Simulation summary

formula  space group  lab value  method  volume [Å³ per atom]
tetragonal Ga₃CuGd  I4mm, tetragonal  volume = 17.87 Å³/atom (293 K, diffraction)  r2SCAN  17.8
orthorhombic GaInLa₂Se₅  Cmc2₁, orthorhombic  -  r2SCAN+rVV10  28.1